First-principles data

4H-SiC, (10-10)-plane biaxial strain: -0.5% by DFT-PBEsol => cell parameter along the c axis 10.03 Å, volumetric mass density 3.243 g cm⁻³, mean nearest-neighbour (NN) spacing 1.880 Å, shortest Si nearest-neighbour distance 1.879 Å, first-shell Si bond distance (max.) 1.888 Å, lattice strain Δd/d0 of the (10-10) planes 0.175 %; vs expt.: unstrained SiC (4-layer polytype, P63mc): density = 3.21 g/cm³ (ceramic, sintered, mixed 4H/6H, powder with 0.6 wt% O); unstrained SiC (4H, P63mc): a = 3.073, c = 10.115 Å
WS2 in No. 194, (0001)-plane biaxial strain: +0.5% by PET-OMat-S+D3(BJ) (machine-learned potential) => total energy per atom referenced to zero strain 0.744 meV/atom, average in-plane normal stress (+ tensile, − compressive) 1.335 GPa
CuGaSi in No. 215 by DFT-PBE => density of states N(E) averaged over approximately EF ± 0.4 eV 0.280 states/eV per atom
CuO in No. 216 by DFT-PBEsol (remark: without LO-TO splitting) => highest-frequency Γ mode without LO–TO splitting 329 cm⁻¹; vs expt.: CuO (monoclinic (tenorite), C2/c): highest zone-centre phonon = 625 cm⁻¹ (powder, 300 K, Raman spectroscopy)
ordered Sr0.5Ca0.5TiO3 in No. 121 by r2SCAN+D3(BJ) => calculated minimum direct band gap 2.638 eV
Hf2TiMoN4 in No. 99, under an applied pressure of 3 GPa by PET-OMAD-S (machine-learned potential) => V/N 10.5 A^3/atom
AgCu5Sn2 in Pm by SevenNet-0 (machine-learned potential) => incompressibility 106 GPa
GaAl2P2N in No. 156 by MACE-MPA-0 (machine-learned potential) => V/N 17.0 A^3/atom